Computed values

BaSrZnN2 (I4mm) by DFT (r2SCAN) -> volume 20.9 Å³/atom
Y6Si2Se3S (C2/m) by DFT (r2SCAN) -> volume 24.1 Å³/atom
Ba2PdIn4Ga3 (P-4m2) by DFT (r2SCAN) -> volume 25.9 Å³/atom
Fr2LiInAs2 (Ibam, No. 72) by r2SCAN+rVV10 -> volume 31.9 Å³/atom
RhCu3 (Pm-3m, No. 221) by DFT (r2SCAN) -> volume 12.1 Å³/atom
RbAg2PSe3S (Cm) by r2SCAN+rVV10 -> volume 25.0 Å³/atom
YTiSb (P4/nmm) by DFT (r2SCAN) -> volume 23.4 Å³/atom
KInP2S7 (C2) by r2SCAN+rVV10 -> volume 24.6 Å³/atom; vs lab value: volume 24.74 Å³/atom (diffraction)